Computed values

| Formula | Symmetry | System | Functional | Remark | Result | experimental value |
|---|---|---|---|---|---|---|
| cubic ZrFe$_4$Au | F$\bar{4}$3m | - | DFT-HSE06 | without LO-TO splitting | ω$_{max}$(Γ) 348 1/cm | - |
| tetragonal K$_2$CdSiS$_4$ | I$\bar{4}$2m | - | DFT-PBEsol | - | total (electronic + ionic) dielectric constant 9 | - |
| cubic ZnLa$_3$O | Pm$\bar{3}$m | keeping the MgLa$_3$O lattice | DFT-PBEsol | - | frequency of the lowest Γ-point optical mode (negative values denote imaginary frequencies) 61.87 1/cm | - |
| L12 Ni$_3$Al | - | +2% [001] uniaxial strain, lateral dimensions fixed | vdW-DF2 | - | frequency of the lowest Γ-point optical mode (negative values denote imaginary frequencies) 161.5 1/cm | - |
| tetragonal SnSe$_3$ | P4/mmm | - | DFT-PBEsol | doubtful | frequency of the lowest Γ-point optical mode (negative values denote imaginary frequencies) 54.98 1/cm | - |
| NaSbO2 | C2/c | - | DFT-PBEsol | - | frequency of the lowest Γ-point optical mode (negative values denote imaginary frequencies) 68.50 1/cm | - |
| tetragonal Ag$_4$Co | I4/m | - | BEEF-vdW | - | calculated band gap 0.0 eV | - |
| PtCoO2 | R-3m | +2.4% biaxial strain in the (0001) plane | vdW-DF-cx | - | calculated band gap 0.0 eV | unstrained PtCoO2 (delafossite 3R, R-3m): band gap 0 eV (metallic, no gap) |